First-principles data

Bi2SnS4 (C2/m, No. 12) by r²SCAN+rVV10 -> volume 26 Å³ per atom
La4RhSn2 (P21/m, No. 11) by DFT (r2SCAN) -> volume 32 Å³ per atom
Rh3Al5 (Cmmm, No. 65) by DFT (r2SCAN) -> volume 14 Å³ per atom
MgFeAlO4 (P4122) by r²SCAN+U -> volume 10 Å³ per atom
CaMnO2Cl (C2/m, No. 12) by r²SCAN+U -> volume 16 Å³ per atom
ScV4Si3 (Amm2) by DFT (r2SCAN) -> volume 14 Å³ per atom
LaVF6 (Fm-3m) by r²SCAN+U -> volume 20 Å³ per atom
C32H32N2O4Zn (C2, No. 5) by r²SCAN+rVV10 -> volume 9 Å³ per atom
CdCoPu2O8 (Cmmm, No. 65) by r²SCAN+U -> volume 13 Å³ per atom
ordered LaPt2As0.5P1.5 (P-4m2, No. 115) by DFT (r2SCAN) -> volume 18 Å³ per atom
Cu3Au3Al2 (Pmmm, No. 47) by DFT (r2SCAN) -> volume 14 Å³ per atom
Ac(OH)2Cl (Pnma) by DFT (r2SCAN) -> volume 14 Å³ per atom
C11H8BrN3O (P-1, No. 2) by r²SCAN+rVV10 -> volume 10 Å³ per atom [observed: volume = 10.80 Å³/atom (173 K, diffraction)]
Fr6I2Cl3 (C2/m, No. 12) by r²SCAN+rVV10 -> volume 55 Å³ per atom
AgI2Cl4 (Imm2, No. 44) by r²SCAN+rVV10 -> volume 30 Å³ per atom
Hf4AgIn5 (P4/mmm, No. 123) by DFT (r2SCAN) -> volume 21 Å³ per atom
Ba3Al2Ge4 (C2/m, No. 12) by DFT (r2SCAN) -> volume 29 Å³ per atom
AgCrO4 (P21/c) by DFT (r2SCAN) -> volume 14 Å³ per atom
Ni2FeTi3(PO4)6 (R3) by r²SCAN+U -> volume 12 Å³ per atom
Ag9Zn2Ga (P4/mmm, No. 123) by DFT (r2SCAN) -> volume 17 Å³ per atom
Fe2OBr2 (Fddd, No. 70) by r²SCAN+U -> volume 19 Å³ per atom
KTlGeSe2S (C2/m, No. 12) by r²SCAN+rVV10 -> volume 29 Å³ per atom
CaSc2Au3 (P4/mmm, No. 123) by DFT (r2SCAN) -> volume 21 Å³ per atom
CsBa2VCl8 (P2/m, No. 10) by r²SCAN+U+rVV10 -> volume 31 Å³ per atom